Simulation summary

* ZrYP2 [R-3m, No. 166]: HSE06 volume 20.1 Å³/atom
* InNiF6 [R-3], +1.5% uniaxial strain along [0001]: r2SCAN net magnetic moment μ 0.38 μ_B/atom
* CuAcF6 [C2/m, No. 12], 5 GPa: r2SCAN+rVV10 maximum spin magnetic moment on a single atom 1.239 Bohr magnetons
* AlInCu2Se4 [I-4, No. 82], (001) biaxial strain, ε = -0.75%: r2SCAN (remark: without LO-TO splitting) highest optical phonon frequency at Γ 344 cm-1
* ε-indium(II) selenide, ε = +2.4% along [0001], all other strain components zero: rVV10 strain energy 1.877 meV atom⁻¹, stress along the uniaxial loading direction (positive for tension) 0.747 GPa
* GaRb4Br5 [I4, No. 79]: TASK electron effective mass 0.82 m_e
* Ir3Ge [I4/mcm, No. 140]: vdW-DF3-opt2 volume 14.4 Å³/atom
* LuAlO3 (lutetium orthoaluminate) [R32, No. 155], keeping the GaAlO3 lattice: HSE06+BSE (remark: doubtful) binding energy Eb of the lowest-energy direct exciton 1.543 eV, lowest bright exciton energy 5.604 eV, refractive index at 589 nm including excitonic effects 2.004; vs experiment: unstrained LuAlO3 (Pnma): refractive index = 1.94 (298 K, Ce-activated)
* Rh2Mn [C2/m, No. 12]: r2SCAN (remark: not the ground state) wavenumber of the lowest-lying optical phonon at the Brillouin zone centre (negative if imaginary) 118.5 cm-1
* ZnCuRhHf [I-4m2, No. 119]: HSE06 volume 15.0 Å³/atom
* Be (beryllium) [P6_3/mmc, No. 194], shear strain of +5.4% between the [0001] and [11-20] directions: WC average DOS within approximately ±0.2 eV of the Fermi level 0.070 states/eV per atom, free-carrier plasma energy averaged over all directions 5.748 eV, direction-averaged resistivity scaling figure of merit (ρ0λ) 18.77 10⁻¹⁶ Ω m²
* GaZn2Y3 [P4/mmm, No. 123]: LDA ΔEf -0.48 eV per atom
* TiMoCN [R-3m]: r2SCAN ΔEf -0.79 eV per atom
* Tl2H2I3Br [Fmm2, No. 42], (001) biaxial strain, ε = +0.5%: r2SCAN volume 33.0 Å³/atom
* WPb2O5 [C2/c, No. 15]: HSE12 direction-averaged hole mass mh (harmonic mean) 0.390 m_e, arithmetic mean of the Voigt and Reuss shear moduli 33.35 GPa, modulus of elasticity (Hill average) 87.32 GPa, highest phonon frequency at q = 0 for the cell used in the calculation 907.0 cm-1, polycrystalline Poisson's ratio ν (Hill average) 0.309, polycrystalline longitudinal elastic wave velocity vl 3.592 km s⁻¹
* Al5As4Sb [I-4]: DD-RSH-CAM theoretical lowest direct bandgap 2.392 eV
* Pt2LaMgP2 [P-3m1, No. 164]: LDA average DOS within approximately ±0.2 eV of the Fermi level 0.279 states/eV per atom
* Al3Ru4Mo [P4/mmm, No. 123]: HSE06 average DOS within approximately ±0.2 eV of the Fermi level 0.230 states/eV per atom
* wurtzite zinc monosulfide [P6_3mc, No. 186], (10-10) biaxial strain, ε = +1%: PBEsol+D3 volume 19.3 Å³/atom; vs experiment: unstrained ZnS (P63mc): volume = 19.81 Å³/atom (diffraction)
* Ni6AlAs [P4/mmm]: PET-OMat-S (machine-learned potential) arithmetic mean of the Voigt and Reuss shear moduli 86.18 GPa, modulus of elasticity (Hill average) 223.6 GPa, C11 268.4 GPa, C12 142.9 GPa, C13 141.3 GPa, C33 267.3 GPa
* ZnCsAs [C2/m, No. 12]: PBEsol+D3 theoretical lowest direct bandgap 1.102 eV
* Er2BiO2 [I4/mmm], on the lattice of La2BiO2: PBEsol theoretical band gap 0.00 eV
* CdHgZn4S6 [P3m1]: r2SCAN wavenumber of the lowest-lying optical phonon at the Brillouin zone centre (negative if imaginary) 22.57 cm-1
* Ni2Co2Cr [C2/m, No. 12]: MEAM (force field) volume 11.1 Å³/atom